DFT results

Task: estimate the HSE06 result for a Pt$_{\mathrm{In}}$ center in rhombohedral Ga1 In1 O4 Zn1 (space group No. 160) (site fraction 1/4) (remark: doubtful: the moment doesn't fit the electron count, so bands are partly filled on this k-mesh).
Answer: computed widest gap near the Fermi level 2.782 eV, computed gap between filled and empty levels 0.000 eV, net spin moment of the cell 0.750 μB and largest spin moment on one atom 0.493 μB
Experimentally, undoped Ga1 In1 O4 Zn1 (R-3m) has a band gap of 3.5 eV (single crystal).

Task: estimate the PBEsol0 result for P substituting for N in Ga4NAs3 (space group Pm) (1 in 4) (remark: doubtful).
Answer: computed widest gap near the Fermi level 0.294 eV and computed gap between filled and empty levels 0.294 eV

Task: estimate the HSE06 result for tetragonal At1 F1 Ra1 (space group No. 129).
Answer: computed widest gap near the Fermi level 4.017 eV and computed gap between filled and empty levels 4.017 eV

Q: What does revPBE0 give for rhombohedral B2 K2 O6 Zr1 (space group No. 166)?
A: The computed widest gap near the Fermi level is 6.135 eV and the computed gap between filled and empty levels is 6.135 eV.

Task: estimate the evGW0@PBEsol result for a neutral Va$_{\mathrm{S}}$ center in orthorhombic Ni3 Rb2 S4 (space group No. 69) (36-atom supercell).
Answer: computed widest gap near the Fermi level 1.673 eV and computed gap between filled and empty levels 1.673 eV

Q: What does LDA give for an Ag$_{\mathrm{Zn}}$ center in rhombohedral In1 P1 S1 Zn1 (space group No. 160) (site fraction 1/7)?
A: The computed widest gap near the Fermi level is 0.883 eV and the computed gap between filled and empty levels is 0.000 eV.

Q: What does PBEsol give for a Sb$_{\mathrm{Se}}$ center in tetragonal Cu1 Gd1 O1 Se1 (space group No. 129) (site fraction 1/8)?
A: The computed widest gap near the Fermi level is 0.670 eV and the computed gap between filled and empty levels is 0.000 eV.

Task: estimate the HSE06 result for chalcopyrite AgInS$_2$.
Answer: computed widest gap near the Fermi level 1.502 eV and computed gap between filled and empty levels 1.502 eV
In the lab, it shows a band gap of 1.87 eV (300 K).

Q: What does optB86b-vdW give for monoclinic Al1 As6 Ga3 In2 (space group No. 3)?
A: The computed widest gap near the Fermi level is 0.201 eV and the computed gap between filled and empty levels is 0.201 eV.

Task: estimate the r²SCANh result for Sb substituting for P in Zn2PN3 (space group Cmc21) (25% Sb).
Answer: computed widest gap near the Fermi level 3.041 eV and computed gap between filled and empty levels 3.041 eV
Experimentally, Zn2PN3 (Cmc21) has an optical gap of 3.7 eV (at an unstated temperature, by diffuse reflectance spectroscopy, on a powder).

Q: What does r²SCAN0 give for orthorhombic S3 Sn1 Zr1 (space group No. 62)?
A: The computed widest gap near the Fermi level is 2.577 eV and the computed gap between filled and empty levels is 2.577 eV.
When it is measured, the band gap is 1.21 eV (powder, optical measurement).

Q: What does HSE06 give for Sb substituting for P in BaSiP2O8 (space group C2/m) (1 in 8)?
A: The computed widest gap near the Fermi level is 5.589 eV and the computed gap between filled and empty levels is 5.589 eV.

Q: What does HSE06 give for Ta substituting for Ag in delafossite AgInO2 (space group R-3m) (1 in 7)?
A: The computed widest gap near the Fermi level is 0.570 eV, the computed gap between filled and empty levels is 0.281 eV and the net spin moment of the cell is 2 μB.
Experiment gives undoped AgInO2 (3-layer polytype, R-3m) a band gap of 2.05 eV (powder, diffuse reflectance).

Task: estimate the HSE06 result for a neutral Zn$_{\mathrm{Ga}}$ center in triclinic Al1 Ga1 Se3 Te1 Zn1 (space group No. 1) (35-atom supercell).
Answer: computed widest gap near the Fermi level 2.465 eV and computed gap between filled and empty levels 0.000 eV

Task: estimate the SG4 result for a Se$_{\mathrm{Te}}$ center (site 2 of 3) in monoclinic S1 Te1 Zn2 (space group No. 8) (site fraction 1/9).
Answer: computed widest gap near the Fermi level 0.307 eV and computed gap between filled and empty levels 0.307 eV
In the lab, undoped ZnS0.5Te0.5 (alloy) shows a band gap of 2.36 eV.

Task: estimate the HSE06 result for a neutral Va$_{\mathrm{Mn}}$ center in tetragonal Cl4 Cs2 F2 Mn1 (space group No. 139) (36-atom supercell) (remark: doubtful: the cell's symmetry or starting geometry may have kept it from a lower structure).
Answer: computed widest gap near the Fermi level 0.611 eV and computed gap between filled and empty levels 0.000 eV

Q: What does HSE06 give for orthorhombic Cu1 S3 Sn1 Y1 (space group No. 40)?
A: The computed widest gap near the Fermi level is 2.120 eV and the computed gap between filled and empty levels is 2.120 eV.

Task: estimate the N12 result for a Cl$_{\mathrm{Se}}$ center (6-fold site) in orthorhombic Ba1 Cu4 Se3 (space group No. 63) (site fraction 1/12).
Answer: computed widest gap near the Fermi level 0.711 eV and computed gap between filled and empty levels 0.000 eV

Q: What does HISS give for Sc2CdSe4 (space group I41/amd)?
A: The computed widest gap near the Fermi level is 1.802 eV and the computed gap between filled and empty levels is 1.802 eV.

Q: What does AM05 give for an Y$_{\mathrm{Hf}}$ center in o-HfO$_2$ (space group No. 29) (25% Y-doped)?
A: The computed widest gap near the Fermi level is 4.218 eV and the computed gap between filled and empty levels is 0.000 eV.
Experiment gives undoped HfO2 (phase not stated) a band gap of 5.68 eV.

Task: estimate the HISS result for a neutral Te$_{\mathrm{i}}$ center in trigonal Mg4 S5 Te3 Zn4 (space group No. 156) (64-atom supercell).
Answer: computed widest gap near the Fermi level 1.540 eV and computed gap between filled and empty levels 1.540 eV

Task: estimate the HSE06 result for BaCaPb (space group Pnma).
Answer: computed widest gap near the Fermi level 0.736 eV and computed gap between filled and empty levels 0.736 eV

Task: estimate the PBEsol result for a neutral Cu$_{\mathrm{Sc}}$ center in rhombohedral Cu2 In1 O4 Sc1 (space group No. 166) (32-atom supercell).
Answer: computed widest gap near the Fermi level 0.215 eV and computed gap between filled and empty levels 0.137 eV

Q: What does HSE06 give for tetragonal Cu1 K1 O1 (space group No. 139)?
A: The computed widest gap near the Fermi level is 2.934 eV and the computed gap between filled and empty levels is 2.934 eV.